{"compound": "Rh4PtAl5", "space_group": "P4/mmm, tetragonal", "system": "(110) surface plane, 6.2 Å film", "method": "HISS", "density of states within about 0.2 eV of the Fermi energy [states/eV per atom]": 0.250}
{"compound": "Ti3TaGa2C2", "space_group": "P3m1, trigonal", "method": "PET-OMat-S (machine-learned potential)", "B_0 [GPa]": 143}
{"compound": "ordered Ba0.5Sr1.5Zn", "space_group": "P4mm, tetragonal", "system": "(110) surface plane, 11.1 Å film", "method": "HSE06", "remark": "doubtful: it includes the strain energy of another functional's geometry", "surface energy [J m⁻²]": 0.43}
{"compound": "In3Ga2PSb4", "space_group": "R3m", "system": "Ge substituting for Sb (site 2 of 4), 1 in 16", "method": "PBEsol", "ΔE_sub [eV]": 0.34}
{"compound": "MgCu2SiSe4", "space_group": "Pmn21", "system": "Pt substituting for Si, 1 in 4", "method": "RS-DDH+SOC", "calculated largest E_g near the Fermi energy [eV]": 0.815, "calculated gap between the highest occupied and lowest unoccupied levels [eV]": 0.756}
{"compound": "PdNiCu4", "space_group": "P4/mmm, tetragonal", "system": "(110) surface plane, 9.4 Å film", "method": "HSE06", "work function [eV]": 4.66}
{"compound": "ZrTa2AlC2", "space_group": "P63/mmc", "system": "neutral H interstitial, 48-atom cell", "method": "LDA", "remark": "doubtful: the average over energy may be far from the value at the Fermi level itself, and can even change the other way", "density of states within about 0.4 eV of the Fermi energy [states/eV per atom]": 0.285}
{"compound": "In2Ga3N3As2", "space_group": "Cm, monoclinic", "system": "(010) surface plane, 5.4 Å film", "method": "PBEsol", "surface energy [J m⁻²]": 0.79}
{"compound": "W2IrRh", "space_group": "I4/mmm, tetragonal", "system": "(100) surface plane, 7.7 Å film", "method": "PBEsol", "work function [eV]": 4.84}
{"compound": "LaGeI", "space_group": "P-3m1, trigonal", "method": "r2SCAN+D3(BJ)", "lattice constant a [angstrom]": 4.388, "lattice parameter c [angstrom]": 11.69, "experiment": "a = 4.272, c = 11.835 Å"}
{"compound": "ordered Sc0.25In0.5Al0.25N", "space_group": "P3m1, trigonal", "system": "neutral scandium on the indium site (site 1 of 2), 32-atom cell", "method": "r2SCANh", "calculated largest E_g near the Fermi energy [eV]": 2.200, "calculated gap between the highest occupied and lowest unoccupied levels [eV]": 2.200}
{"compound": "Ti4In5AgAl6", "space_group": "Fmmm", "method": "PBEsol+DMFT", "max. long-lived d moment (PM state) [μ_B]": 0.193, "maximum equal-time d-shell moment [μ_B]": 1.678, "mass enhancement factor": 1.177}
{"compound": "CaCo2N2", "space_group": "I4/mcm, tetragonal", "method": "HSE06", "atomic volume [Å³ per atom]": 13.6}
{"compound": "NiC2N2S2", "space_group": "C2/m", "method": "r2SCAN+rVV10", "atomic volume [Å³ per atom]": 15.6, "experiment": "volume 15.96 Å³/atom (2 K, diffraction)"}
{"compound": "IrNi4", "space_group": "I4/m, tetragonal", "system": "(100) surface plane, 8.4 Å film", "method": "LDA", "remark": "doubtful: the smearing may have much effect on the result", "spin polarization ratio near the Fermi energy [%]": -12.29, "highest spin magnetic moment among all atomic sites [μ_B]": 0.562}
{"compound": "B5N3P2", "space_group": "Imm2", "system": "Zn substituting for B (next to 4 N), 1 in 35", "method": "r2SCAN", "calculated largest E_g near the Fermi energy [eV]": 0.373, "calculated gap between the highest occupied and lowest unoccupied levels [eV]": 0.000}
{"compound": "CaZrGe2O7", "space_group": "C2, monoclinic", "method": "TASK", "remark": "doubtful", "CBM effective mass [m_e]": 0.90}
{"compound": "NbMnRu2", "space_group": "P4/mmm, tetragonal", "system": "manganese-site titanium, 1 in 8", "method": "PET-OMat-S (machine-learned potential)", "ΔE_sub [eV]": -1.30}
{"compound": "honeycomb lithium iridate", "system": "(010) surface plane, 4.2 Å film", "method": "PBEsol", "work function [eV]": 4.28}
{"compound": "Y4InSe3", "space_group": "I4/mmm, tetragonal", "system": "(100) surface plane, 5.8 Å film", "method": "r2SCAN", "remark": "doubtful", "density of states within about 0.2 eV of the Fermi energy [states/eV per atom]": 0.448}
{"compound": "Cd2HgSSe2", "space_group": "P3m1", "system": "(11-20) surface, 8.5 Å film", "method": "LDA", "electron affinity χ [eV]": 4.59}
{"compound": "Y3ScIn4", "space_group": "P4/mmm, tetragonal", "system": "(110) surface plane, 10.3 Å film", "method": "AM05", "work function [eV]": 3.12}
{"compound": "Cd3SnTe4", "space_group": "Pm-3m", "method": "r2SCAN", "enthalpy of formation [eV atom⁻¹]": -0.37}
{"compound": "InGa2P3", "space_group": "C2/m", "system": "(100) surface, 6.0 Å film", "method": "HSE06", "mean distance to the closest neighbouring atom [angstrom]": 2.332, "separation of the film's two opposite outermost atomic planes [angstrom]": 4.889, "shortest interatomic distance d_min [angstrom]": 2.219}